Simulation summary

1. ordered Sr0.25Ca0.75Ge (Cm), +1% uniaxial strain along [100]: DFT (r2SCAN) (remark: without LO-TO splitting) ω_max(Γ) 214 cm-1
2. dicobalt boride (I4/mcm), at 8 GPa: PET-OMat-S (machine-learned potential) (remark: without LO-TO splitting) ω_max(Γ) 548 cm-1
3. 2H-germanium: GFN1-xTB (tight binding) (remark: without LO-TO splitting) ω_max(Γ) 231 cm-1; vs experimental value: highest zone-centre phonon 299 cm⁻¹ (4-layer polytype, powder, Raman)
4. Ir4Cu3 intermetallic (R3), at 20 GPa: HSE12 (remark: without LO-TO splitting) ω_max(Γ) 262 cm-1
5. As1 Ga4 N1 P2 (Pm): PET-MAD-S 1.6 (machine-learned potential) (remark: without LO-TO splitting) ω_max(Γ) 538 cm-1
6. lanthanum aluminum tantalum oxide (LaAlTa2O8) (Imm2): MACE-MPA-0 (machine-learned potential) (remark: without LO-TO splitting) ω_max(Γ) 825 cm-1
7. ordered WAl0.5Ga0.5S4 (Cm): DFT-PBEsol (remark: without LO-TO splitting) ω_max(Γ) 436 cm-1
8. ordered AsSbS1.5Te1.5 (R-3m): rVV10 (remark: without LO-TO splitting) ω_max(Γ) 247 cm-1
9. S1 Se4 Te1 Zn6 (P3m1): DFT-PBEsol (remark: without LO-TO splitting) ω_max(Γ) 314 cm-1
10. hafnium titanium oxide (Hf2Ti2O) (P-3m1): HSEsol (remark: without LO-TO splitting) ω_max(Γ) 479 cm-1
11. chromium(III) chloride (R-3c): hybrid DFT (HSE06) (remark: without LO-TO splitting) ω_max(Γ) 338 cm-1
12. SnGe3Si6 (I-4m2): GFN1-xTB (tight binding) (remark: without LO-TO splitting) ω_max(Γ) 461 cm-1
13. Hf1 O8 Si2 Sn1 (Cmm2): hybrid DFT (HSE06) (remark: without LO-TO splitting) ω_max(Γ) 891 cm-1
14. Ir4Fe intermetallic (R-3m): DFT (r2SCAN) (remark: without LO-TO splitting) ω_max(Γ) 280 cm-1
15. cobalt ruthenium fluoride (CoRuF6) (R-3), at 3 GPa: SevenNet-0 (machine-learned potential) (remark: without LO-TO splitting) ω_max(Γ) 533 cm-1
16. CdHfN2 (R-3m), on the lattice of MgHfN2: GAM (remark: without LO-TO splitting) ω_max(Γ) 666 cm-1
17. silver lead aluminum telluride (AgPbAlTe3) (Cm), on the lattice of AgCdAlTe3: hybrid DFT (HSE06) (remark: without LO-TO splitting) ω_max(Γ) 364 cm-1
18. ordered Sr0.25Ca0.75Te0.5S0.5 (Cmmm): DFT (r2SCAN) (remark: without LO-TO splitting) ω_max(Γ) 264 cm-1
19. 2-MnP4 (P-1), +2% biaxial strain in the (010) plane: DFT (r2SCAN) (remark: without LO-TO splitting) ω_max(Γ) 503 cm-1
20. zirconium niobium nitride (ZrNbN2) (P4/mmm), +3.38% shear strain between [110] and [001]: optB88-vdW (remark: without LO-TO splitting) ω_max(Γ) 501 cm-1
21. Y3Li2Ag (P4/mmm): hybrid DFT (HSE06) (remark: without LO-TO splitting) ω_max(Γ) 337 cm-1
22. strontium lutetium selenide (SrLu2Se4) (Fd-3m): MACE-MPA-0 (machine-learned potential) (remark: without LO-TO splitting) ω_max(Γ) 192 cm-1
23. Cd1 Pb2 S2 Se1 (Cm), +2% biaxial strain in the (001) plane: DFT (r2SCAN) (remark: without LO-TO splitting) ω_max(Γ) 255 cm-1
24. HgGa2PbCl4 (C2/m): PET-OMAD-S (machine-learned potential) (remark: without LO-TO splitting) ω_max(Γ) 207 cm-1